Calculated properties

## scheelite-type LuVO4 (I4_1/a), Gd_Lu center, 1 in 4
HSE06 results
theoretical largest eigenvalue gap in the neighborhood of the Fermi level: 4.211 eV
theoretical energy gap between occupied and unoccupied states: 4.211 eV
total magnetization of the cell: 7 μ_B
largest local spin magnetic moment μ_spin: 6.843 μ_B
expt.: undoped LuVO4 (I41/amd): band gap 3.76 eV (optical absorption)